{"formula": "Co4Ni4N", "sg": "I4/mmm", "case": "+1.2% uniaxial strain along [001]", "xc": "GGA-PBEsol", "average volume per atom [Å3/atom]": 10}
{"formula": "monoclinic C4H4N8O2", "sg": "#14", "case": "pressurized to 6 GPa", "xc": "PET-OMAD-S+D3(BJ) (machine-learned potential)", "average volume per atom [Å3/atom]": 8, "expt.": "C4H4N8O2 (P21/c) at ambient pressure: volume 10.03 Å³/atom (153 K, diffraction)"}